BaSrLa2Cu2B2O10 (space group P4); SevenNet-l3i5 (machine-learned potential); volume per atom 13.1 Å3/atom
cubic Ba₂CaMoO₆ (space group Fm-3m, no. 225); PET-MAD-S 1.6+D3(BJ) (machine-learned potential); volume per atom 14.6 Å3/atom [experiment: volume 14.71 Å³/atom (diffraction)]
TaSnS4 (space group P2/m); LDA; volume per atom 20.6 Å3/atom
Al2SSe (space group P-6m2); r2SCAN+D4; volume per atom 23.5 Å3/atom
brunogeierite (Fe₂GeO₄); LDA; volume per atom 10.1 Å3/atom [experiment: volume 10.63 Å³/atom (diffraction)]
monoclinic In₆Te₂Se₃S (space group Cm, no. 8); r2SCAN+D3(BJ); volume per atom 31.6 Å3/atom
rhombohedral HfZrC₂ (space group R-3m, no. 166); PET-MAD-S 1.6 (machine-learned potential); volume per atom 12.8 Å3/atom
HfScW2Mo2 (space group Imm2); PBEsol; volume per atom 17.7 Å3/atom